DFT results

Q: What does PBEsol give for C substituting for N (site 4 of 6) in InGaAl4N6 (space group P3m1) (1 in 18)?
A: The a-axis lattice constant is 3.190 Å, the c-axis lattice parameter is 15.66 Å, the average distance from the dopant site to its 4 nearest neighbors is 1.965 Å and the change in average atomic volume is 0.921 %.

Measurements on Mo2S3Se (alloy, P63/mmc) find an optical gap of 1.79 eV (1 layer, photoluminescence).
Task: estimate the HSE06@PBE result for Mo2S3Se (space group C2/m).
Answer: theoretical E_gap 1.2 eV

Q: What does MACE-MPA-0 (machine-learned potential) give for a neutral Si vacancy (site 2 of 2) in SnGeSi2O8 (space group Cmm2) (24-atom cell, from the pure elements)?
A: The formation enthalpy is 13.1 eV.

Q: What does r2SCAN give for the (10-11) surface of BaCd2P2 (space group P-3m1) (6.9 Å film)?
A: The average nearest-neighbor distance is 2.725 Å, the distance between the top and bottom atomic planes of the slab is 4.280 Å and the shortest interatomic distance d_min is 2.580 Å.

Experiment gives bulk In2O3 (cubic, Ia-3) a band gap of 2.8 eV (direct).
Task: estimate the BLYP result for the (010) surface plane of In2O3 (space group Pbcn, #60) (5.5-Å-thick slab).
Answer: theoretical min. direct gap 0.664 eV

As measured, NiFe (alloy, Fm-3m) has an ordered moment of 2.6 μB (for Fe, neutron diffuse scattering).
Task: estimate the PBE result for tetrataenite (NiFe).
Answer: electronic density of states near the Fermi level (within about 0.2 eV) 0.614 states/eV per atom, average v_F 4.588 10⁵ m/s, spin polarization P close to the Fermi level -31.93 % and largest atomic spin magnetic moment 2.544 μB

Task: estimate the PBEsol result for the (0001) surface plane of hcp Co (5.9-Å-thick slab).
Answer: average nearest-neighbor distance 2.407 Å, distance between the top and bottom atomic planes of the slab 3.894 Å and shortest interatomic distance d_min 2.407 Å

Task: estimate the vdW-DF-cx result for SnSi4CGe4 (space group Cm, #8).
Answer: electronic density of states near the Fermi level (within about 0.4 eV) 0.110 states/eV per atom